1. Pb2HgSn3Se6 [#12], uniaxial [010] strain of -3%, laterally clamped: PBEsol (remark: without LO-TO splitting) maximum zone-center phonon frequency (no LO-TO splitting) 153 1/cm
2. InAlN2 [Pmn21], +1.6% uniaxial strain along [010], other dimensions held: HSE06 theoretical bandgap 2.09 eV; vs experiment: Al0.5In0.5N (alloy, wurtzite, P63mc): optical gap 2.56 eV (film, sputtered on sapphire, degenerate n-type 10^20-10^21 cm-3, Burstein-Moss shifted)
3. CaAlSb [#139]: r2SCAN V/N 25.4 Å³ per atom
4. Ga3AlN4 [#121], uniaxial [001] strain of -4.5%, laterally clamped: HSE06 theoretical Eg^dir 3.906 eV; vs experiment: Ga3AlN4 (alloy, P63mc): band gap 3.95 eV (film, 106 nm, 300 K, spectroscopic ellipsometry)
5. Mg2HfZrN4 [#10], (010)-plane biaxial strain: +3.6%: PBEsol strain energy per atom 36.52 meV per atom, half-trace of the in-plane stress tensor (compression negative) 13.86 GPa
6. LaScSbTe [R3m], on the lattice of LaYSbTe: PBEsol density of states N(E) averaged over approximately EF ± 0.2 eV 0.526 states/eV per atom, average band velocity magnitude at EF 4.866 10⁵ m/s, free-carrier plasma energy averaged over all directions 3.605 eV, ab-plane unscreened plasma frequency 3.519 eV, Drude plasma frequency for light polarized along c 3.770 eV, (ρλ)_avg over directions 20.83 10⁻¹⁶ Ω m²
7. Cd7ZnTe8 [#156]: PBEsol Debye temperature ΘD from the average sound velocity 163.1 K
8. Pb2GaNbO6 [#87]: DD-RSH-CAM+SOC theoretical bandgap 3.79 eV